orthorhombic Mn₂IrRh₂PtAlGa (I2₁2₁2₁, no. 24) by r2SCAN -> density of states within about 0.4 eV of the Fermi level 0.219 states/eV per atom, spin polarisation near the Fermi level 49.85 %, largest spin moment on one atom 3.854 μB
trigonal EuCd₂Sb₂ (P3̄m1, no. 164) by r2SCAN -> net magnetic moment 1.4 μB/atom; vs measured: saturation moment per atom = 1.4 μB (trigonal, single crystal, in a saturating field, 2 K, isothermal magnetisation)
tetragonal MoRh₃Zn₂(110) slab (P4/mmm, no. 123), 4.0 Å film by PBEsol -> work function 4.8 eV
tetragonal TiNbPt₆ (P4/mmm, no. 123) by PBEsol -> volume 15 Å³/atom
SiSn (Pmna), (100) surface, 4.2 Å film, hydrogen-capped by LDA (remark: doubtful: it includes the strain energy of another functional's geometry) -> surface energy relative to the bulk and H2 molecules 0.083 J/m²
monoclinic nickel metasilicate(001) slab (C2/c, no. 15), 4.9 Å film by r2SCAN+rVV10 (remark: doubtful: the cells may differ in a second way, such as a distortion that only some of them made, so their differences needn't come from the stated change) -> ionization energy 6.0 eV
monoclinic Ni₃Si₄(010) slab (C2/m, no. 12), 9.0 Å film by MS1 (remark: doubtful: it includes the strain energy of another functional's geometry) -> surface energy 1.9 J/m2
tetragonal ZrIr₂Pd (P4/mmm, no. 123), Sc_Zr, 1 in 8 by PBEsol -> density of states within about 0.4 eV of the Fermi level 0.685 states/eV per atom
monoclinic Ag₂Cr₂SiS₆ (C2/m, no. 12) by PBEsol (remark: not the ground state) -> largest spin moment on one atom 2.688 μB
cubic MgYScAl (F4̄3m, no. 216), Y_Al⁰, 32-atom cell by r2SCAN-L -> density of states within about 0.4 eV of the Fermi level 0.807 states/eV per atom
monoclinic LaCO(010) slab (C2/m, no. 12), 7.9 Å film by r2SCAN -> electron affinity 1.5 eV
Ba3Sr3Ca (P63/m), (0001) surface, 10.3 Å film by PBEsol -> work function 2.5 eV
Ca2PdAu (P21/m), (010) surface, 6.7 Å film by r2SCAN -> mean distance to the nearest neighbour 2.886 Å, distance between the film's outermost nuclei 4.354 Å, shortest distance between two atoms 2.762 Å
cubic ScZrIrAg (F4̄3m, no. 216), v_Ag⁰, 32-atom cell by HSE06 -> density of states within about 0.4 eV of the Fermi level 0.561 states/eV per atom
trigonal ScTi₇In₂C₄P₂ (P3m1, no. 156), middle pair by r2SCAN (remark: doubtful: the cell, or its vacuum, may be too small for this result) -> interaction energy of the pair (negative for attraction) 0.301 eV
rhombohedral Ba₆PdN (R3̄, no. 148) by PBEsol -> density of states within about 0.4 eV of the Fermi level 1.045 states/eV per atom
orthorhombic lanthanum indate, S_O (4-fold site), 1 in 24 by HSE06 -> calculated widest gap near the Fermi level 3.979 eV, calculated gap between filled and empty levels 3.979 eV
hexagonal Ca₅Mg (P6̄2m, no. 189), Mgᵢ⁰, 36-atom cell by HSE06 -> density of states within about 0.4 eV of the Fermi level 0.828 states/eV per atom
orthorhombic ScZr₇ (Immm, no. 71), v_Zr⁰ (next to 2 Sc and 9 Zr), 24-atom cell, Zr-rich by SOGGA (remark: doubtful: it includes the strain energy of another functional's geometry) -> formation energy 2.1 eV
orthorhombic arsenic pentaselenide (Fdd2, no. 43), P_As, 1 in 12 by LDA (remark: doubtful: the cells may differ in a second way, such as a distortion that only some of them made, so their differences needn't come from the stated change) -> calculated widest gap near the Fermi level 1.591 eV, calculated gap between filled and empty levels 1.591 eV
trigonal Mg₃Sc₉O₂ (P3̄m1, no. 164) by PBEsol -> density of states within about 0.4 eV of the Fermi level 1.003 states/eV per atom
triclinic ordered BeGe₀.₅Si₀.₅AsP (P1, no. 1) by r2SCAN -> transverse speed of sound in a polycrystal 4.213 km/s, elastic Debye temperature 526.5 K
L12 titanium trialuminide by PBEsol -> density of states within about 0.4 eV of the Fermi level 0.573 states/eV per atom
tetragonal CeScSb (I4/mmm, no. 139), v_Sc⁰, 30-atom cell, from the pure elements by PBEsol -> formation energy 0.9 eV
tetragonal SrH₄N₂(110) slab (I4₁/amd, no. 141), 9.6 Å film by mTASK -> ionization energy 4.2 eV
rhombohedral Y₃ScO₆ (R3̄, no. 148), Hf_Y, 1 in 12 by r2SCAN -> net spin moment of the cell 1 μB, largest spin moment on one atom 0.162 μB
tetragonal Mn₃RuIn₄Sn₄ (P4, no. 75) by BEEF-vdW -> density of states within about 0.4 eV of the Fermi level 0.569 states/eV per atom, spin polarisation near the Fermi level -19.86 %, largest spin moment on one atom 2.920 μB
tetragonal Ti₂Ga₃(110) slab (P4/m, no. 83), 4.4 Å film by r2SCAN -> density of states within about 0.2 eV of the Fermi level 1.111 states/eV per atom
monoclinic Ti₂Nb₄N₃ (Cm, no. 8), Sb_Nb (site 3 of 3), 1 in 12 by r2SCAN+SOC -> density of states within about 0.4 eV of the Fermi level 0.432 states/eV per atom
Hf6Al2N (Fm-3m), neutral C interstitial, 36-atom cell by r2SCAN -> density of states within about 0.4 eV of the Fermi level 0.648 states/eV per atom
tetragonal BaYPt₂(110) slab (P4/mmm, no. 123), 10.1 Å film by PBEsol+SOC (remark: doubtful) -> density of states within about 0.2 eV of the Fermi level 0.478 states/eV per atom
In2AlGa3N2As4 (P1) by PBEsol -> formation energy -0.2 eV/atom